In experiments on SrHfO3 (cubic perovskite, Pm-3m), the band gap is 6.1 eV. With WC, we obtain for SrHfO3 [Cmcm] a theoretical bandgap of 4.0 eV.

Experiment gives WSSe (R3m) an optical gap of 1.84 eV (film, 1 layer, photoluminescence band centre). Calculations on WSSe [P3m1, no. 156] with HSE yield a theoretical bandgap of 0.0 eV.